Simulation summary

With MACE-MPA-0 (machine-learned potential), we obtain for H-type La2Si2O7 (space group P-1) (-0.8% uniaxial strain along [010]) a volume per atom of 13.6 Å³/atom. Experimentally, unstrained La2Si2O7 (P-1) has a volume of 13.17 Å³/atom (diffraction).